| formula | space group | system | experiment | functional | remark | result |
|---|---|---|---|---|---|---|
| Co5Ir | Cmmm, no. 65 | - | - | GGA-PBEsol | - | net moment 1.3 μB per atom |
| InS | - | sheet | - | HSE06@PBE | - | electron affinity 4.1 eV |
| (110)-oriented ZnLi surface | Pm-3m, no. 221 | thickness t = 10.7 Å | - | PBE+D3 | - | work function 3.6 eV |
| perovskite yttrium orthoscandate | - | - | - | PET-OMat-S (machine-learned potential) | - | volume 13 Å³ per atom |
| Sn8AuPd | C2, no. 5 | Sb incorporated on the Sn sublattice (site 2 of 2), substituted fraction x = 1/24 | - | GGA-PBE | doubtful: it includes the strain energy of another functional's geometry | substitution energy 0.2 eV |
| Hf7ZrC8 | P4/mmm | neutral C vacancy (site 2 of 4), 32-atom cell | - | GGA-PBE | - | density of states within about 0.4 eV of the Fermi level 0.190 states/eV per atom |
| Na4SSe | P4/mmm | (101) surface, 7.7 Å film | - | AM05 | - | theoretical smallest direct gap 2.477 eV |
| cubic diamond (carbon) | - | substitutional B, substituted fraction x = 1/32 | - | GGA-PBEsol | doubtful | net spin moment of the cell 0.253 μB; largest spin moment on one atom 0.021 μB |
| (11-20)-oriented NbZrHfN3 surface | P3m1, no. 156 | thickness t = 4.8 Å | - | GGA-PBE | - | theoretical band gap 0.0 eV |
| (110)-oriented zincblende BiTl surface | - | thickness t = 9.9 Å | - | GGA-PBE | - | surface energy 0.2 J/m² |
| WVS4 | P-6m2 | neutral Li interstitial, 24-atom cell, from the pure elements | - | LDA | doubtful: it includes the strain energy of another functional's geometry | defect formation energy -2.3 eV |
| β-gallium monoselenide | - | nanosheet, 2L | GaSe (phase not stated): electron affinity 3.35 eV | PBE+D3(BJ) | - | electron affinity 4.0 eV |
| Bi2Sb2SeS3Te2 | Pm | sheet, 1 layer | - | PBE+D3(BJ) | - | cleavage energy 0.4 J/m² |
| (010)-oriented Ga3P2As surface | Imm2, no. 44 | thickness t = 17.8 Å | - | GGA-PBE | - | surface energy 0.7 J/m² |
| Sn3Pb3S3Te2Se | Cm, no. 8 | neutral missing S atom (site 1 of 2), 36-atom supercell, referenced to the pure elements | - | GGA-PBEsol | - | defect formation energy 2.0 eV |
| (010)-oriented TiGeSi surface | Fdd2, no. 43 | thickness t = 8.5 Å | - | LDA | - | theoretical band gap 0.0 eV |
| zincblende aluminium arsenide | - | - | volume 22.67 Å³/atom (diffraction) | PET-OMAD-S (machine-learned potential) | - | volume 23 Å³ per atom |
| Al5PAs4 | R3m | (11-20) surface, 4.0 Å film | - | GGA-PBE | - | ionization potential 5.7 eV |
| (11-20)-oriented ZrHfN2 surface | P-6m2, no. 187 | thickness t = 6.3 Å | - | GGA-PBE | doubtful: it includes the strain energy of another functional's geometry | surface energy 2.5 J/m² |
| (100)-oriented Al2InSb3 surface | Imm2, no. 44 | thickness t = 8.9 Å | - | HSE06@PBE | - | theoretical smallest direct gap 1.548 eV |
| NbZrC2 | R-3m, no. 166 | - | - | GGA-PBEsol | - | density of states within about 0.2 eV of the Fermi level 0.315 states/eV per atom; mean Fermi velocity 6.332 10⁵ m/s |
| (100)-oriented zirconium monogermanide surface | Pnma, no. 62 | thickness t = 7.0 Å | - | MACE-MPA-0 (machine-learned potential) | - | surface energy 1.9 J/m² |
| In3P2As | P3m1, no. 156 | neutral interstitial In, 24-atom supercell, referenced to the pure elements | - | GGA-PBE | doubtful | defect formation energy 2.8 eV |
| GaP | R-3m | (0001) surface, 6.4 Å film | bulk GaP (F-43m): smallest direct gap 2.76 eV (E0 transition) | LDA | - | theoretical smallest direct gap 1.993 eV |
| Co3NiSi8 | Cmmm | neutral Si vacancy (next to 3 Co and 1 Ni), 24-atom cell, from the pure elements | - | GGA-PBEsol | - | defect formation energy 2.7 eV |
| PbF4 | I4/mmm | - | - | HSE06@PBE | - | theoretical smallest direct gap 4.316 eV |
| Zn2Cd2SeTe3 | Pmm2, no. 25 | neutral missing Zn atom, 32-atom supercell, referenced to the pure elements | - | LDA | doubtful: it includes the strain energy of another functional's geometry | defect formation energy 2.7 eV |
| ZnBe5O6 | Cm, no. 8 | - | - | LDA | - | lattice constant a 10.16 Å; lattice constant b 2.729 Å; lattice constant c 6.620 Å |
| TiSnS4 | Imma | (110) surface, 7.6 Å film | - | LDA | - | surface energy 0.5 J/m² |
| TiHfS2Se2 | Pm, no. 6 | - | - | PBE+D3(BJ) | - | volume 21 Å³ per atom |
| PbMg2P2 | P-4m2, no. 115 | - | - | PW91 | - | density of states within about 0.4 eV of the Fermi level 0.406 states/eV per atom |
| NiCo2Si6 | P-3m1, no. 164 | neutral H at an interstitial site, 36-atom supercell | - | RPBE | - | density of states within about 0.4 eV of the Fermi level 0.210 states/eV per atom |